* (100)-oriented beta-gallium oxide surface, d_slab = 11.9 Å: revPBE+D3(BJ) electron affinity 4.67 eV [measured: electron affinity = 4 eV (single crystal, (100) face, photoemission spectroscopy)]
* (11-20)-oriented CdZnTe2 surface (R3m), d_slab = 8.9 Å: PBE electron affinity 3.27 eV
* (100)-oriented Si2CN4 surface (Aea2), d_slab = 5.5 Å: LDA electron affinity 3.28 eV
* Bi2Te2Se (R-3m), 2D form, 3L: r2SCAN+D3(BJ) electron affinity 4.57 eV